Simulation summary

1. FeCe2O4 (I4/mmm, #139): SevenNet-l3i5 (machine-learned potential) (remark: doubtful: it relaxed to a cell whose proportions differ from the given one's by over 8%) wavenumber of the lowest-lying optical phonon at the Brillouin zone centre (negative if imaginary) -69.76 cm^-1
2. Zn7HgS7Se (P3m1, #156): HSE06 calculated min. direct gap 1.201 eV, median energy of optical transitions 6.947 eV
3. cupric chloride, 2D form, uniaxial strain εyy = -1.2%, y in-plane and ⊥ shortest lattice vector: r2SCAN+D4 ionisation energy 7.12 eV
4. HfAg3LiTe4 (P-43m, #215): PET-MAD-S 1.6 (machine-learned potential) E_f -0.56 eV per atom
5. TiZrSrBaO6 (F-43m, #216), uniaxially strained by +3% along [001]: GLLB-SC electron effective mass 0.83 m_0
6. InNiPtMg (F-43m, #216), under 6 GPa pressure: r2SCAN D(E) averaged from about 0.2 eV below to about 0.2 eV above EF 0.480 states/eV per atom, average band velocity magnitude at EF 7.044 10⁵ m/s
7. Cu7Si2 (P-3m1, #164), under 3 GPa pressure: PBEsol D(E) averaged from about 0.2 eV below to about 0.2 eV above EF 0.237 states/eV per atom
8. Mn3PdNi4 (I4/mmm): PBEsol+DMFT largest lasting magnetic moment of any d shell in the paramagnetic regime 3.633 μ_B, maximum equal-time d-shell moment 3.770 μ_B
9. MoZn2O5 (C2, #5): HSE06 volume per atom 12.3 Å3/atom
10. ScCsS2 (P63/mmc, #194), under 1.5 GPa pressure: r2SCAN+SOC electron effective mass 0.56 m_0
11. C18H14N2O2S2 (P21/c): SevenNet-0+D3(BJ) (machine-learned potential) Voigt–Reuss–Hill shear modulus 6.20 GPa, VRH-averaged elastic modulus E 16.65 GPa, Poisson's ratio (Voigt–Reuss–Hill average) 0.343
12. xenon (Fm-3m, #225): r2SCAN+D3(BJ) volume per atom 61.2 Å3/atom
13. Hf2TaTe6 (C2/m): rVV10 D(E) averaged from about 0.2 eV below to about 0.2 eV above EF 0.474 states/eV per atom, Voigt–Reuss–Hill shear modulus 14.78 GPa, VRH-averaged elastic modulus E 38.01 GPa, Poisson's ratio (Voigt–Reuss–Hill average) 0.286
14. AlPd2Pt (Fmmm, #69), uniaxially strained by +2% along [100]: EAM (force field) (remark: doubtful) energy difference ΔE with respect to the unstrained lattice 1.793 meV/atom, axial stress under uniaxial loading (tensile positive) 1.963 GPa
15. Mo3Se2S2Te2 (Cm, #8), under 3 GPa pressure: r2SCAN+rVV10 reciprocal of the direction-averaged inverse hole effective mass 0.854 m_0
16. Y6ScGaN8 (P2/m): MACE-MPA-0 (machine-learned potential) E_f -1.48 eV per atom
17. Pb2WMoHf4 (P4/mmm, #123): WC D(E) averaged from about 0.2 eV below to about 0.2 eV above EF 0.512 states/eV per atom
18. NiPtFe2N (P4/mmm, #123): MACE-MPA-0 (machine-learned potential) E_f -0.19 eV per atom
19. Sn6Ni3CoY (Cm, #8), (001) in-plane biaxial strain of -2%: MACE-MPA-0 (machine-learned potential) volume per atom 19.3 Å3/atom
20. HfBe2 (P6/mmm, #191), uniaxially strained by +0.75% along [11-20]: r2SCAN D(E) averaged from about 0.2 eV below to about 0.2 eV above EF 0.490 states/eV per atom, average band velocity magnitude at EF 5.533 10⁵ m/s, energy difference ΔE with respect to the unstrained lattice 0.499 meV/atom, axial stress under uniaxial loading (tensile positive) 1.800 GPa
21. Sr2SI2 (R-3m, #166): SevenNet-0+D3(BJ) (machine-learned potential) volume per atom 36.3 Å3/atom
22. InCr2C (R3m, #160): MACE-MPA-0 (machine-learned potential) (remark: without LO-TO splitting) highest optical phonon frequency at Γ 417 cm^-1
23. CuInTe2 (I-42d): PBEsol volume per atom 29.6 Å3/atom [experiment: volume = 29.33 Å³/atom (diffraction)]
24. AlIn5P2As4 (P4mm, #99), uniaxial ε_[110] = +2%, ε⊥ = 0: HSE06 D(E) averaged from about 0.4 eV below to about 0.4 eV above EF 0.357 states/eV per atom